Calculated properties

| Compound | Space group | System | Method | Remark | Result | measured |
|---|---|---|---|---|---|---|
| (100)-oriented Al2Ga4AsSb5 surface | C2, #5 | thickness t = 12.8 Å | HSE12s | - | calculated energy band gap 1.05 eV | - |
| ordered Ga0.4Al0.6N | Imm2, #44 | Zn replacing Al (site 2 of 2), 1 of 15 replaced | DFT-LDA | doubtful: it includes the strain energy of another functional's geometry | substitution energy 4.60 eV | - |
| MnNa2SiSe4 | P-4, #81 | - | HSE06 hybrid DFT | - | calculated widest DOS gap near the Fermi level EF 3.072 eV; calculated E_gap (HOMO-LUMO) 3.072 eV; maximum site-projected spin moment 4.498 Bohr magnetons | - |
| Sn3Ag8 | C2/m, #12 | - | r²SCAN+SOC | - | volume per atom 19.1 Å³/atom | - |
| SnSeO5 | C2/c, #15 | - | GGA-PBEsol | - | static relative permittivity 9.4 | - |
| Ba3Au3Ag2 | Cmcm | - | HSE03 | - | calculated energy band gap 0.00 eV | - |
| BiIrBa2N | P4/mmm, #123 | Sb replacing Ir, 1 of 6 replaced | optPBE-vdW | - | N(E) within ~0.4 eV of EF 0.465 states/eV per atom | - |
| Ge7S3Se4 | Cm | neutral Ge vacancy (site 5 of 7), 42-atom cell, from the pure elements | MACE-MPA-0 (machine-learned potential) | - | defect formation energy -0.36 eV | - |
| SnSi3CGe3 | R3m, #160 | In replacing Sn, 1 of 4 replaced | HSE06 hybrid DFT | - | N(E) within ~0.4 eV of EF 0.100 states/eV per atom | - |
| BiSnCuTe3 | P21/m, #11 | - | DFT-LDA | - | N(E) within ~0.4 eV of EF 0.248 states/eV per atom | - |
| ThNa2Rb2O4 | C2/m, #12 | Pb replacing Na, 1 of 6 replaced | r2SCAN meta-GGA | - | maximum site-projected spin moment 0.026 Bohr magnetons | - |
| Sc3In3AlN7 | R3m | neutral Al-on-Sc antisite (site 3 of 3), 42-atom cell, from the pure elements | r2SCAN meta-GGA | - | defect formation energy 2.12 eV | - |
| Hg4Au3AgSe4 | P-1, #2 | - | r2SCAN meta-GGA | doubtful: it relaxed to a cell whose proportions differ from the given one's by over 8% | volume per atom 27.1 Å³/atom | - |
| ZnCuP2O7 | C2, #5 | As replacing O (site 1 of 4), 1 of 28 replaced | HSE06 hybrid DFT | doubtful: it includes the strain energy of another functional's geometry | substitution energy 5.97 eV | - |
| GeSiC | P1, #1 | Sb replacing Ge (site 3 of 4), 1 of 8 replaced | HSE06 hybrid DFT | doubtful | substitution energy 1.29 eV | - |
| Zr3S2Se4 | - | nanosheet | vdW-DF-cx | - | EA 5.22 eV | - |
| La2Pt4Al3Sn | P-4m2 | - | rVV10 | - | N(E) within ~0.4 eV of EF 0.588 states/eV per atom | - |
| AlZnCuPd | - | film, in (110) orientation,, ~11 Å thick | HSE06 hybrid DFT | - | N(E) within ~0.2 eV of EF 0.269 states/eV per atom | - |
| AgAlO2 | P63/mmc | As substituting for Al, 12.5% As | HSE06 hybrid DFT | - | calculated widest DOS gap near the Fermi level EF 1.103 eV; calculated E_gap (HOMO-LUMO) 1.103 eV | undoped AgAlO2 (Pna21): band gap 2.83 eV |
| Ti6CN3 | P21/m | - | GGA-PBEsol | - | min. optical phonon freq. at Γ (imag. as negative) 152.2 cm⁻¹ | - |
| AlRuNbMg | F-43m, #216 | neutral Al-on-Nb antisite defect, 32-atom simulation cell | HSE06 hybrid DFT | doubtful: the moment doesn't fit the electron count, so bands are partly filled on this k-mesh | calculated widest DOS gap near the Fermi level EF 0.550 eV; calculated E_gap (HOMO-LUMO) 0.000 eV; M_tot per cell 1.5 Bohr magnetons; maximum site-projected spin moment 0.157 Bohr magnetons | - |
| Rh4YSr2Sb3 | P-4m2, #115 | neutral Rh vacancy (site 3 of 3), 30-atom simulation cell | optB88-vdW | - | N(E) within ~0.4 eV of EF 0.678 states/eV per atom | - |
| Mn3Si | Pmmn, #59 | neutral Mn vacancy (site 1 of 2), 32-atom simulation cell | r2SCAN meta-GGA | doubtful: the cell may not be fully relaxed | average outward breathing displacement of the defect's nearest neighbours -0.058 Å; greatest distance moved by any host atom 0.269 Å | - |
| Cu2RhBa | R3m, #160 | Sr replacing Ba, 1 of 8 replaced | r²SCAN+D3(BJ)-ATM | - | N(E) within ~0.4 eV of EF 0.528 states/eV per atom | - |